Calculated properties

1. C6H8Cl2N2Ni [P2/c]: LAK (remark: doubtful: it includes the strain energy of another functional's geometry) formation energy from the elements -0.34 eV per atom
2. Al4MgSr [P6/mmm]: vdW-DF-cx formation energy from the elements -0.20 eV per atom
3. LaCa3Se4 [Cmmm], -1.5% uniaxial deformation along [010]: GGA-PBEsol calculated electronic band gap 0.00 eV
4. PtPdTa6 [Pm-3], +1.6% uniaxial deformation along [111]: r2SCAN meta-GGA near-Fermi-level density of states (DOS, window half-width ≈ 0.2 eV) 1.002 states/eV per atom, total energy per atom referenced to zero strain 2.846 meV/atom, σ_uniaxial (tensile > 0) 3.291 GPa
5. MoO3 [Cmcm], (100) plane strained biaxially by +0.8%: rev-vdW-DF2 cell volume per atom 12.9 Å3/atom [measured: unstrained MoO3 (Pnma): volume = 12.69 Å³/atom (diffraction)]
6. Be2Si2P3Sb [C2]: sX-LDA electron effective mass 0.28 m₀
7. C6N6O3 [P21], at 2 GPa: r2SCAN+D3(BJ) lattice constant a 5.400 Å, lattice constant b 7.579 Å, unit cell dimension c 8.688 Å, calculated density 1.987 g cm⁻³, mean NN distance 1.255 Å [measured: C6N6O3 (P21): a = 6.093, b = 7.504, c = 9.297 Å (293 K, on the paper's own axes)]
8. Bi2Sb4SeTe8 [P3m1], shear strain of +2.25% between the [1-100] and [11-20] directions: HSE06+D3 calculated electronic band gap 0.45 eV
9. LaAg2AlPb [I41/amd]: r2SCAN meta-GGA calculated density 8.247 g cm⁻³, mean NN distance 2.786 Å, lattice constant a 6.533 Å, unit cell dimension c 22.22 Å
10. BaPtSi [P213]: OFR2 near-Fermi-level density of states (DOS, window half-width ≈ 0.4 eV) 0.296 states/eV per atom
11. In3GaAl4SbAs7 [Pm], +1.2% biaxial strain in the (100) plane: PET-OMat-S (machine-learned potential) total energy per atom referenced to zero strain 2.223 meV/atom, average of the two in-plane principal stresses (tension taken as positive) 1.124 GPa
12. SiO2 [P21/c], (100) plane strained biaxially by -1.5%: GGA-PBEsol electron effective mass 0.57 m₀ [measured: SiO2 (amorphous): electron mass = 0.5 m_e (film, tunnelling effective mass, thermally grown thin oxide, Fowler-Nordheim tunnelling)]
13. Pt4Ag2InGa [P4/mmm]: r2SCAN meta-GGA lattice constant a 2.944 Å, unit cell dimension c 29.80 Å, calculated density 15.18 g cm⁻³, mean NN distance 2.748 Å, min. Ag–1NN distance 2.873 Å, maximum first-shell Ag–neighbour separation r_max 2.944 Å
14. Mo9ScY2 [R-3m]: GGA-PBEsol formation energy from the elements 0.21 eV per atom
15. In3GaTeSe2S [Pm]: r2SCAN+D3(BJ) calculated electronic band gap 1.00 eV
16. ZnMgAg2Pd4 [P4/mmm]: GGA-PBEsol calculated electronic band gap 0.00 eV
17. Ca2AgGe2 [C2/m]: r2SCAN meta-GGA near-Fermi-level density of states (DOS, window half-width ≈ 0.2 eV) 0.306 states/eV per atom
18. GaZnAgSe3 [Cm]: HSE06 hybrid DFT calculated electronic band gap 1.06 eV
19. BiZr6Ti [P3]: MACE-MPA-0 (machine-learned potential) modulus of rigidity (Hill average) 30.49 GPa, VRH Young's modulus 80.05 GPa, largest normal-mode wavenumber at the simulation cell's Brillouin-zone center 166.8 1/cm, total energy with respect to the Pm-3-ordered phase -1.867 meV/atom, Poisson's ratio (Hill) 0.313, polycrystalline longitudinal sound velocity 3.902 km s⁻¹
20. ScPt3Ge [P4mm]: MACE-MPA-0 (machine-learned potential) modulus of rigidity (Hill average) 42.64 GPa, VRH Young's modulus 113.8 GPa, single-crystal elastic constant C11 169.2 GPa, single-crystal elastic constant C12 101.4 GPa, single-crystal elastic constant C13 76.70 GPa, single-crystal elastic constant C33 184.9 GPa
21. SnCa2Te3 [P-3m1]: r2SCAN meta-GGA compression modulus 41 GPa
22. V2Pt3 [Immm], -3% biaxial strain in the (100) plane: r2SCAN meta-GGA cell volume per atom 13.8 Å3/atom
23. AgAu3La4 [Pmm2]: HSE06 hybrid DFT cell volume per atom 28.2 Å3/atom
24. Ru2CoSb [Fm-3m]: HSE06 hybrid DFT magnetic moment per atom 0.56 μB per atom
25. WRb2Br6 [Fm-3m]: HSE06 hybrid DFT calculated electronic band gap 0.00 eV
26. SiC [P-4m2], (001) plane strained biaxially by +0.5%: MEAM (force field) cell volume per atom 10.5 Å3/atom [measured: unstrained SiC (R3m): volume = 10.33 Å³/atom (diffraction)]
27. Ca2GeO4 [I4/mmm], at 16 GPa: r2SCAN meta-GGA calculated electronic band gap 4.88 eV
28. Sc2Si4O11 [P-1], at 1.5 GPa: rev-vdW-DF2 electron effective mass 1.24 m₀
29. BiAgTe2 [I-42d]: HSE06 hybrid DFT calculated electronic band gap 1.27 eV [measured: BiAgTe2 (rocksalt (B1), Fm-3m): band gap = 0.3 eV]
30. TaSe2 [R-3m], constrained to the TaS2 lattice: rVV10 mean NN distance 2.593 Å, mean distance between the selenium site and the 3 closest atoms 2.594 Å
31. BeCu2ZrS4 [Fmm2]: HSE06 hybrid DFT calculated electronic band gap 2.30 eV
32. ZnRhBa2Se6 [Fm-3m]: GGA-PBEsol formation energy from the elements -0.80 eV per atom